First-principles data

formula & space group & case & theory & remark & result & measured \\
\hline
In3GaBSb5 & R3m & - & PBEsol & - & volume per atom 30.0 A^3/atom & - \\
monoclinic NSe & P2₁/c, #14 & - & AK13 & doubtful & harmonic mean of the directional hole effective masses 2.220 mₑ & - \\
orthorhombic AgSn & Cmcm, #63 & - & r²SCAN & - & lattice constant a 3.671 Å; unit-cell parameter b 10.66 Å; unit-cell parameter c 4.524 Å; theoretical density 8.498 g/cm³; mean distance to the closest neighbouring atom 2.892 Å & - \\
tetragonal BaLuCuCoO₅ & P4mm, #99 & - & PBEsol & doubtful: two programs disagree under PBEsol & reflectance (589 nm) 34.99 %; optical extinction coefficient at a wavelength of 589 nm 1.805 & - \\
tetragonal lithium superoxide (LiO₂) & P4₂/mnm, #136 & - & HSE06 & - & calculated band gap 0.00 eV & - \\
rhombohedral NaAg₂InCl₆ & R3, #146 & - & LDA & doubtful: it includes the strain energy of another functional's geometry & heat of formation -1.17 eV/atom & - \\
cadmium silicon phosphide chalcopyrite & - & -1.5% biaxial strain in the (001) plane & LDA & - & harmonic mean of the directional hole effective masses 0.272 mₑ & unstrained CdSiP2 (chalcopyrite, I-42d): hole mass = 0.7 m_e \\
tetragonal Li₃MgW₂Pd₁₈ & I4mm, #107 & - & r²SCAN+rVV10 & doubtful: it includes the strain energy of another functional's geometry & heat of formation -0.21 eV/atom & - \\
orthorhombic Ga₅NP₄ & Imm2, #44 & - & r²SCAN & - & theoretical density 4.437 g/cm³; mean distance to the closest neighbouring atom 2.204 Å; lattice constant a 3.725 Å; unit-cell parameter b 18.71 Å; unit-cell parameter c 5.225 Å; avg. NN distance at the P site (4 neighbors) 2.341 Å & - \\
orthorhombic C₁₂H₈O₄S₄ & C222₁, #20 & -1.2% biaxial strain in the (001) plane & HSE06+D3(BJ) & - & calculated smallest direct gap 2.565 eV & - \\
tetragonal VNi₂Si₂ & I4/mmm, #139 & - & r²SCAN+SOC & - & net magnetic moment μ 0.22 Bohr magnetons per atom & - \\
Mn4ZnGaN2 & P-6m2 & - & r²SCAN+rVV10 & - & DOS within ~0.2 eV of EF 0.441 states/eV per atom; spin polarization P close to the Fermi level 0.02 %; maximum site-projected spin moment 3.075 μB & - \\
Nb2Cu3Ir & P63/mmc & - & MACE-MPA-0 (machine-learned potential) & - & bulk modulus B 197 GPa & - \\
Ru2Pt2Ni5 & C2/m & - & MACE-MPA-0 (machine-learned potential) & - & lowest zone-center optical phonon frequency (negative if imaginary) 81.13 1/cm & - \\
SiS2 & Pa-3 & - & r²SCAN+D3(BJ) & - & theoretical density 3.324 g/cm³; mean distance to the closest neighbouring atom 2.327 Å; lattice constant a 5.691 Å; min. NN distance for Si 2.327 Å & SiS2 (orthorhombic, Ibam): density = 2.04 g/cm³ \\
YCo2Mg3 & P6/mmm & - & MACE-MPA-0 (machine-learned potential) & - & C44 46.89 GPa; Poisson's ratio (Voigt–Reuss–Hill average) 0.261; longitudinal sound speed in the polycrystalline material 4.991 km/s; transverse sound velocity vt of the polycrystalline aggregate 2.839 km/s; ΘD (elastic) 353.1 K & - \\
Ru4NiSi5 & C2/m & - & SevenNet-l3i5 (machine-learned potential) & - & lowest zone-center optical phonon frequency (negative if imaginary) 24.95 1/cm & - \\
tetragonal MnPb₄S₂Te₃ & I4mm, #107 & - & HSE06 & - & calculated band gap 0.77 eV & - \\
monoclinic Y₂TaMoCSi₂ & Cm, #8 & - & HSE12+SOC & - & DOS within ~0.2 eV of EF 0.261 states/eV per atom & - \\
orthorhombic palladium monosilicide & - & at 4.5 GPa & PBEsol+DMFT & - & highest long-lived on-site d-electron moment in the paramagnetic (PM) phase 0.000 μB; largest instantaneous d-shell magnetic moment 0.779 μB; quasiparticle mass enhancement factor m*/mb 1.013 & - \\
GdNi2P2 & I4/mmm & - & EV93 & - & net magnetic moment μ 1.38 Bohr magnetons per atom & - \\
BaSrRu2O6 & P3m1 & - & PBEsol & - & DOS within ~0.2 eV of EF 0.675 states/eV per atom & - \\
orthorhombic magnesium aluminate (MgAl₂O₄) & Cmcm, #63 & - & LDA & - & CBM effective mass 0.39 mₑ & - \\
monoclinic C₄F₁₂O₅Sb₂ & C2/c, #15 & at 4 GPa & r²SCAN+D4 & - & volume per atom 11.5 A^3/atom & C4F12O5Sb2 (C2/c) at ambient pressure: volume = 14.76 Å³/atom (diffraction) \\
tetragonal NpSbS & P4/nmm, #129 & - & PET-OMat-S (machine-learned potential) & - & volume per atom 23.5 A^3/atom & - \\
trigonal Ba₃La₆CoIr₂ & P3̄1m, #162 & - & PBEsol & - & heat of formation -0.27 eV/atom & - \\
hexagonal W₄GeC₂As & P6̄m2, #187 & - & MACE-MPA-0 (machine-learned potential) & without LO-TO splitting & highest phonon wavenumber at q = 0 (without LO–TO splitting) 367 1/cm & - \\
Mg2Zn3O5 & Imm2 & - & r²SCAN & - & heat of formation -2.16 eV/atom & - \\
orthorhombic TiCrSb & Pnma, #62 & on the lattice of ZrCrSb & HSE06 & doubtful & net magnetic moment μ 0.00 Bohr magnetons per atom & - \\
Y2CoTiO6 & R-3 & - & PET-OMat-S (machine-learned potential) & - & C44 50.17 GPa; Poisson's ratio (Voigt–Reuss–Hill average) 0.300; longitudinal sound speed in the polycrystalline material 6.001 km/s; transverse sound velocity vt of the polycrystalline aggregate 3.209 km/s; ΘD (elastic) 467.3 K & - \\
orthorhombic Y₂Ni₂Sn & Immm, #71 & - & PBEsol & - & DOS within ~0.2 eV of EF 0.722 states/eV per atom & - \\
orthorhombic VPd₄Au₃ & Fmmm, #69 & -3% biaxial strain in the (001) plane & PBEsol+DMFT & - & highest long-lived on-site d-electron moment in the paramagnetic (PM) phase 2.084 μB; largest instantaneous d-shell magnetic moment 2.627 μB & - \\